Computed values

In the lab, CsI (Pm-3m) shows a volume of 47.62 Å³/atom (diffraction).
Task: estimate the LAK result for B1 CsI.
Answer: average volume per atom 58.3 A^3/atom

Task: estimate the PET-MAD-S 1.6 (machine-learned potential) result for Cu5S4Te (Cm).
Answer: formation energy from the elements -0.25 eV atom⁻¹